First-principles data

r2SCAN gives In on the Ge site in Ba3GeO5 (P-43m, cubic) (1-in-4 replacement) a net μ_spin per cell of 1 μB and a maximum local spin moment of 0.251 μB.
PBEsol+U+SOC gives Ba2VO4 (I4/mmm) a net magnetization of 0.14 Bohr magnetons per atom.
HSE06 gives a (101) slab of CoCaSb2 (ca. 8 Å thick, in the ordered crystal's own setting, outermost Sb sites occupied by Sn) an electronic DOS in a window of about ±0.2 eV centered on the Fermi energy of 0.229 states/eV per atom.
mBEEF predicts that a (10-10) slab of Pt (approx. thickness 10 Å, Ir instead of the outermost Pt) has an E_vac − E_F of 5.85 eV.
r2SCAN gives a (1 1 0) slab of RuNb2Ta2 (I4/mmm, tetragonal) (d_slab = 9.0 Å) an E_vac − E_F of 4.51 eV.
vdW-DF3-opt2 gives a (1 0 0) slab of Ni2Pt6Nb (C2/m, monoclinic) (d_slab = 11.0 Å) an electronic DOS in a window of about ±0.2 eV centered on the Fermi energy of 0.919 states/eV per atom.
WC predicts that the (10-10) surface of AuIn2Sn2Sb (R-3m) (9.2 Å film) has an electronic DOS in a window of about ±0.2 eV centered on the Fermi energy of 0.413 states/eV per atom.
PBEsol gives MoVO5 (Cm, monoclinic) a V/N of 11.8 Å³/atom. When MoVO5 (P4/n) is measured, the volume is 13.30 Å³/atom (diffraction).
PBEsol predicts that a neutral Hg vacancy (site 3 of 3) in Hg5Cd2Te7 (I-4m2, tetragonal) (28-site supercell) (remark: doubtful) has a net μ_spin per cell of 0.296 μB and a maximum local spin moment of 0.037 μB.
HSE06 predicts that a (1 0 0) slab of InScYN3 (P4/nmm, tetragonal) (d_slab = 6.6 Å) has a theoretical bandgap of 1.50 eV.
HISS gives a (0 0 1) slab of RhGeTe (Pbca, orthorhombic) (d_slab = 11.5 Å) an electron affinity χ of 4.80 eV.
r2SCAN+SOC gives the (010) surface of SrAgAl2Si (Imm2) (4.4 Å film) a specific surface energy of 0.92 J/m2.
PBEsol gives a (1 1 0) slab of Ag2Nb3 (I4/mmm, tetragonal) (d_slab = 9.5 Å) an electronic DOS in a window of about ±0.2 eV centered on the Fermi energy of 0.697 states/eV per atom.
HSE06 gives Pb on the Pt site in Pt2Si3 (P63/mmc, hexagonal) (1-in-12 replacement) an electronic DOS in a window of about ±0.4 eV centered on the Fermi energy of 0.229 states/eV per atom.
HSE06 gives Sn4Si4C5Ge3 (P1, triclinic) (remark: doubtful) an electronic DOS in a window of about ±0.4 eV centered on the Fermi energy of 0.078 states/eV per atom.
r2SCAN gives Sn3Ga12Sb6Te2S (Fmm2, orthorhombic) a v_t (polycrystal) of 2.344 km s⁻¹ and a Debye temperature from elastic constants of 253.0 K.
PBEsol predicts that PtSr2H6 (Cmce, orthorhombic) has a V/N of 11.6 Å³/atom.
PBEsol predicts that the (110) surface of NaCoF3 (Cmcm) (11.4 Å film) (remark: doubtful: the cell isn't fully relaxed) has an E_vac − E_F of 4.44 eV.
HSE06 predicts that Ag on the Hg site in ZnHgCdS3 (P21, monoclinic) (1-in-6 replacement) has a theoretical widest gap in the density of states around E_F of 1.789 eV and a theoretical energy gap between occupied and unoccupied states of 0.000 eV.
WC predicts that a (0 0 1) slab of Ga2Os (Fddd, orthorhombic) (d_slab = 6.5 Å) (remark: doubtful: it includes the strain energy of another functional's geometry) has a specific surface energy of 2.00 J/m2.
r2SCAN gives Mn2FeAl (F-43m) (remark: doubtful: a reported test of magnetic order or of stability may not show what is said of it) a maximum local spin moment of 3.522 μB.
PBEsol predicts that Si on the Fe site in D019 GaFe3 (1-in-18 replacement) has an electronic DOS in a window of about ±0.4 eV centered on the Fermi energy of 0.786 states/eV per atom, a spin polarisation of the electronic states near the Fermi level of -19.71 %, a net μ_spin per cell of 34.32 μB and a maximum local spin moment of 2.246 μB.
HSE06 predicts that neutral Ga on the P site (site 2 of 2) in Ga5InP2As4 (Pmm2, orthorhombic) (24-site supercell) (remark: doubtful: the moment doesn't fit the electron count, so bands are partly filled on this k-mesh) has a theoretical widest gap in the density of states around E_F of 0.698 eV, a theoretical energy gap between occupied and unoccupied states of 0.000 eV, a net μ_spin per cell of 1.25 μB and a maximum local spin moment of 0.233 μB.
r2SCAN predicts that a neutral interstitial N atom in Y6PSe3S2 (C2/m, monoclinic) (36-atom cell, chemical potentials of the pure elements) has a formation energy E_f of -0.41 eV.
PBEsol gives a (1 0 0) slab of SnAuPd4 (C2/m, monoclinic) (d_slab = 8.4 Å) an E_vac − E_F of 4.61 eV.
HSE06 predicts that Cu on the Zn site in ordered Rb2Cd0.5Zn0.5Sn (C2/m, monoclinic) (1-in-4 replacement) (remark: doubtful: the run may have ended in a false, metastable or unconverged electronic or spin state) has a theoretical widest gap in the density of states around E_F of 0.467 eV, a theoretical energy gap between occupied and unoccupied states of 0.000 eV, a net μ_spin per cell of 1 μB and a maximum local spin moment of 0.121 μB.
r2SCAN gives GaAl2Ni3Gd3 (Amm2, orthorhombic) a net magnetization of 2.47 Bohr magnetons per atom.
PBEsol gives Al2BNAs2 (Cm) an electronic DOS in a window of about ±0.4 eV centered on the Fermi energy of 0.081 states/eV per atom.
HSE06 gives Te on the Se site in a sheet of CoSe (1-in-18 replacement) a theoretical energy gap between occupied and unoccupied states of 0.000 eV.
r2SCAN+SOC gives AgAlSe2 (Pna21) (remark: doubtful: it includes the strain energy of another functional's geometry) a ΔH_f of -0.74 eV per atom.
HSE06 gives Al3Pd4Hf (R-3m, rhombohedral) a theoretical bandgap of 0.00 eV.
HSE06 gives a (0 0 1) slab of AgPd4 (Immm, orthorhombic) (d_slab = 20.8 Å) a theoretical bandgap of 0.00 eV.